Crystal; Symmetry; experiment; Method; Remark; Result
hcp Tb; P63/mmc; ordered moment 9.5 μB (hcp, for Tb, neutron diffraction); vdW-DF-cx; 4f moments left out; spin moment of Tb 0.00 μB
wurtzite CdSe; -; -; vdW-DF2; without LO-TO splitting; top optical phonon 161 cm-1
Bi4Ge3O12; I-43d; C11 115.8 GPa (single crystal, 298 K), C12 27 GPa (single crystal, 298 K); LAK; -; "isotropic shear modulus 42.8 GPa; isotropic Young's modulus 104 GPa; isotropic Poisson's ratio 0.213; elastic constant C11 122 GPa; elastic constant C12 29.5 GPa; elastic constant C13 29.5 GPa"
Th3P4-type La3Se4; -; -; rVV10; -; net moment 0.00 μB/atom
Gd(NO3)(OH)2; P21; volume 10.11 Å³/atom (296 K, diffraction); r2SCAN+rVV10; -; volume 9.8 Å³/atom
Ta2K3AsS11; Cc, monoclinic; optical gap 2.21 eV (powder, electronic absorption spectroscopy); HSE06; -; calculated least direct gap 2.90 eV
cubic Gd2O3; -; band gap 5.3 eV (bixbyite); PBE+D3; -; calculated band gap 3.16 eV
monazite CePO4; -; bulk modulus 121 GPa (polycrystal); PET-OMat, Reuss's bound at 300 K, on a structure that the potential relaxed and DFT didn't; -; bulk modulus 94 GPa
orthorhombic YF3; Pnma, orthorhombic; cohesive energy 6.14 eV per atom (heats of formation); r2SCAN; -; cohesive energy 6.15 eV per atom
vanadium germanide V5Ge3; I4/mcm, tetragonal; -; r2SCAN; -; spin moment of V 1.06 μB
Ag2MoO4; Fd-3m; volume 14.45 Å³/atom (298 K, diffraction); PBE0; -; volume 14.7 Å³/atom
CuSiO3·H2O dioptase; -; volume 9.99 Å³/atom (diffraction); r2SCAN+U; -; volume 9.9 Å³/atom
CdSiP2; I-42d, tetragonal; band gap 2.15 eV (chalcopyrite); LAK; -; calculated band gap 2.00 eV
sulvanite NbCu3S4; -; -; optB86b-vdW; -; energy of formation -0.62 eV/atom
K2Mg(CO3)2; R-3m; bulk modulus 57 GPa (single crystal, synchrotron single-crystal XRD in a diamond-anvil cell); LAK, Reuss's bound, as under hydrostatic pressure; -; bulk modulus 64 GPa
monoclinic MoO2; P2_1/c, monoclinic; -; HSE06+D3; -; calculated band gap 0.26 eV
calcium platinum oxide CaPtO3; Cmcm, orthorhombic; -; LAK; -; "elastic constant C33 323 GPa; elastic constant C44 71.9 GPa; elastic constant C66 87.6 GPa"
perovskite MnNaF3; -; volume 12.76 Å³/atom (diffraction); revPBE; -; volume 13.9 Å³/atom
Rh; Fm-3m; shear modulus 149 GPa, Young's modulus 379 GPa (fcc, 293 K), Poisson's ratio 0.26 (fcc), C11 413 GPa (single crystal), C12 194 GPa (fcc, 300 K); revTPSS; -; "isotropic shear modulus 176 GPa; isotropic Young's modulus 442 GPa; isotropic Poisson's ratio 0.254; elastic constant C11 473 GPa; elastic constant C12 213 GPa; elastic constant C13 213 GPa"
Fe3Al; Fm-3m; ordered moment 1.46 μB (for Fe, Fe II site, average); r2SCANh; -; spin moment of Fe 2.97 μB
chalcopyrite GaCuS2; -; electronic permittivity 6.15 (298 K); PBE0; -; electronic permittivity 6.26
L12-ordered Pt3Cr; -; volume 14.52 Å³/atom (diffraction); optB88-vdW; -; volume 15.1 Å³/atom
chalcopyrite AlCuTe2; -; band gap 2.06 eV; HSEsol; -; calculated band gap 2.24 eV
Heusler SnTiPd2; -; a = 6.335 Å (cubic MnCu2Al-type full Heusler, 300 K, powder XRD); revPBE; -; lattice constant a 6.507 Å